Calculated properties

* P-copper tungsten sulfide, isolated sheet, 4 monolayers: PBE+D3(BJ) theoretical band gap 1.39 eV; vs experiment: bulk Cu2WS4 (I-42m): band gap = 2.1 eV (powder, diffuse reflectance)
* FeCoSi2 (P2_1), (100) slab, 4.4 Å thin film: LDA net moment 0.50 μB/atom